Computed values

Q: What does PET-MAD-S 1.6 (machine-learned potential) give for lithium oxide [No. 225] (biaxially strained by +2.4% in the (110) plane) (remark: without LO-TO splitting)?
A: The maximum zone-center phonon frequency (no LO-TO splitting) is 555 cm^-1.
When unstrained Li2O (antifluorite, Fm-3m) is measured, the highest zone-centre phonon is 520 cm⁻¹ (powder, Raman spectroscopy).

Task: estimate the PW91 result for BeCdFN [No. 156] (at 5 GPa).
Answer: V/N 13.6 Å³/atom

Q: What does DFT (PBE) give for Ge3Hf3N8 [No. 6] (remark: doubtful)?
A: The hole effective mass mh* harmonically averaged over directions is 2.530 m0.

Q: What does PBE0 give for ScB5N6 [P-62m]?
A: The calculated energy band gap is 4.48 eV.

Task: estimate the DFT (PBE) result for ordered Hf0.25Ti0.75Si [No. 6] (biaxially strained by +1.5% in the (001) plane).
Answer: V/N 15.8 Å³/atom

Q: What does DFT (PBEsol) give for Ge3Si2Sn [No. 9]?
A: The V/N is 23.6 Å³/atom.

Q: What does HSE06@PBE give for the barium bismuth tantalum oxide Ba2BiTaO6 [No. 148]?
A: The calculated min. direct gap is 3.700 eV.
As measured, Ba2BiTaO6 (R-3) has a band gap of 3.2 eV (film, 40 nm, optical absorption).

Task: estimate the DFT (PBEsol) result for MoSTe [No. 216].
Answer: bulk modulus B 62 GPa

Q: What does r2SCAN+D3(BJ) give for SiWO5 [I4mm]?
A: The V/N is 14.6 Å³/atom.

Q: What does SevenNet-0 (machine-learned potential) give for CaGeIn2Si [No. 107]?
A: The V/N is 25.0 Å³/atom.

Task: estimate the PBE+D3(BJ) result for ordered AuBr0.5I0.5 [No. 38] (biaxially strained by -2% in the (010) plane).
Answer: V/N 27.0 Å³/atom

Q: What does rigid-ion Morse (force field) give for GeMg4O8Si [No. 216]?
A: The G_VRH is 89.31 GPa, the modulus of elasticity (Hill average) is 228.9 GPa, the stiffness matrix element C11 is 272.3 GPa, the stiffness matrix element C12 is 125.4 GPa, the stiffness matrix element C44 is 101.8 GPa and the Poisson's ratio (Hill) is 0.281.

Q: What does r2SCAN meta-GGA give for B2 FeCo [Pm-3m]?
A: The calculated energy band gap is 0.00 eV.
In experiments on FeCo (phase not stated), the band gap is 0 eV (metallic, no gap).

Task: estimate the HSE06 hybrid DFT result for SeSn3Te2 [No. 164] (at 1 GPa).
Answer: calculated energy band gap 0.00 eV

Q: What does revPBE+D3(BJ) give for theta-alumina [No. 12] (biaxially strained by -2% in the (001) plane)?
A: The hole effective mass mh* harmonically averaged over directions is 3.830 m0, the elastic strain energy is 8.708 meV atom⁻¹ and the direction-averaged in-plane stress σip (positive for tension) is -7.495 GPa.

Q: What does PET-MAD-S 1.6 (machine-learned potential) give for ordered Ge0.25Si0.75O2 [No. 10] (uniaxial strain ε = +1% along [100])?
A: The elastic strain energy is 0.743 meV atom⁻¹ and the uniaxial normal stress (compression negative) is 2.904 GPa.